indium nitride (InN) by DFT-LDA => volume 15.1 Å³ per atom; vs measured: volume 15.39 Å³/atom (diffraction)
Al2PAs (P3m1), +2.4% biaxial strain in the (0001) plane by DFT-LDA => volume 21.9 Å³ per atom
YScGa4N6 (#8), under biaxial strain of +2.4% in the (001) plane by DFT (PBE) => volume 13.4 Å³ per atom
Cs2NaAlCl6 (#225) by PET-MAD-S 1.6 (machine-learned potential) => volume 27.2 Å³ per atom
ordered Sn0.5Si0.5O2 (#44) by SevenNet-0+D3(BJ) (machine-learned potential) => volume 21.2 Å³ per atom
niobium (Nb), at 8 GPa by DFT (PBEsol) => volume 16.8 Å³ per atom; vs measured: Nb (Im-3m) at ambient pressure: volume 18.07 Å³/atom (diffraction)
ordered Sn0.75Si0.25O2 (#148), [11-20] axis strained uniaxially by +3% by rigid-ion Morse (force field) => volume 10.4 Å³ per atom
Cd2ZnSe3 (Imm2) by DFT (PBE) => volume 27.5 Å³ per atom
MgLu2O4 (I4/mmm), at 4.5 GPa by DFT-LDA => volume 10.6 Å³ per atom
ordered GaTe0.25Se0.25S0.5 (#156) by PBE+D3 => volume 24.8 Å³ per atom
FePtPd3Ni3 (#115) by SevenNet-0 (machine-learned potential) => volume 13.4 Å³ per atom
PbSi2C3 (#186), under biaxial strain of -1.5% in the (11-20) plane by PET-OMat-S (machine-learned potential) => volume 12.7 Å³ per atom
Pt2Hg2O7 (#227) by DFT (PBE) => volume 12.4 Å³ per atom
ordered In0.5Ga0.5Se0.25Te0.75 (#42), under biaxial strain of -1.2% in the (001) plane by DFT (PBEsol) => volume 27.0 Å³ per atom
HfTi3Ge2Si6 (P2), at 6 GPa by DFT (PBE) => volume 14.6 Å³ per atom
ordered Hf0.2Zr0.8N (#166), under biaxial strain of +2% in the (0001) plane by PET-OMat-S (machine-learned potential) => volume 12.3 Å³ per atom